diopside (calcium magnesium metasilicate) | PW91 | CBM effective mass 0.45 m₀
LiAuF6 (R-3), (10-10) surface, 4.3 Å film | HSE06@PBE | computed band gap 2.44 eV
Cd2AsP3 (C2), neutral Cd interstitial, 24-atom cell, from the pure elements | PBEsol | E_f 1.26 eV
Zn2InAl2GaO8 (#8) | PBEsol+D3(BJ) (remark: doubtful: it includes the strain energy of another functional's geometry) | E_f -2.11 eV per atom
Pb5SSe4 (#71), (010) slab, 9.3 Å film | PBE | VBM depth below vacuum 4.52 eV
palladium diselenide (#205), (001) slab, 12.4 Å film | SevenNet-l3i5 (machine-learned potential) | E_surf 0.05 J m⁻²
wurtzite beryllium telluride (#186) | r2SCAN | computed max. energy gap near E_F 2.521 eV | computed HOMO-LUMO gap 2.521 eV; vs lab value: BeTe (F-43m): band gap = 2.8 eV (indirect)
wurtzite aluminum nitride, substitutional C impurity at the N site, 4.17% C | LDA | total spin moment per cell 1 Bohr magnetons | maximum local spin moment 0.328 Bohr magnetons
Ti3SeS2 (#8), (010) slab, 4.9 Å film | RPBE | work function φ 3.54 eV
SrAgSF (#129), (100) slab, 6.1 Å film | HSE06@PBE | VBM depth below vacuum 4.40 eV
ScNbB2 (Pmn21), (100) surface, 9.5 Å film | PBE | mean nearest-neighbor separation 2.071 Å | slab thickness d between the centres of the outermost atoms 8.299 Å | closest atom–atom distance 1.727 Å
In2AlN3 (#156), neutral In vacancy (site 3 of 4), 36-atom cell | r2SCAN | computed HOMO-LUMO gap 0.077 eV
Ta2NbGe6 (#21) | PET-MAD-S 1.6 (machine-learned potential) | bulk modulus K 140 GPa
W2MoGeSi5 (#42), neutral Si vacancy (next to 3 Ge, 3 Mo, 2 Si and 2 W), 27-atom cell | LDA | density of states N(E) averaged over approximately E_F ± 0.4 eV 0.351 states/eV per atom
orthorhombic tin selenide (#62), ultrathin sheet, 1 layer | LDA | VBM depth below vacuum 4.57 eV; vs lab value: SnSe (orthorhombic (GeS-type, Pnma)): ionisation energy = 4.92 eV ((100) face, XPS secondary cut-off)
Mn2SSe (#156), (11-20) slab, 8.0 Å film | vdW-DF2 (remark: not the ground state) | maximum local spin moment 4.682 Bohr magnetons
Zn2SSe (R3m), (11-20) surface, 7.8 Å film | PBE | computed band gap 2.24 eV
Ta5NbN6 (#189), (10-10) slab, 4.5 Å film | PBE | density of states N(E) averaged over approximately E_F ± 0.2 eV 0.907 states/eV per atom
CuAl2S4, neutral Cu vacancy in a sheet, 28-atom cell | PBE+D3 | density of states N(E) averaged over approximately E_F ± 0.4 eV 0.224 states/eV per atom
Sb2SSeTe (#160) | PBE+D3(BJ) | min. optical phonon freq. at Γ (imag. as negative) 57.44 cm^-1
CrMoCN (P-6m2) | PBE | density of states N(E) averaged over approximately E_F ± 0.2 eV 0.369 states/eV per atom
Cu3Au-type TiZn3, (111) slab, 4.5 Å film | PBE (remark: doubtful) | density of states N(E) averaged over approximately E_F ± 0.2 eV 0.646 states/eV per atom
TaWN2 (#44), (100) slab, 8.7 Å film | r2SCAN | E_surf 2.42 J m⁻²
rock-salt ZrN (Fm-3m), (110) surface, 6.4 Å film | AM05 (remark: doubtful: it includes the strain energy of another functional's geometry) | E_surf 3.00 J m⁻²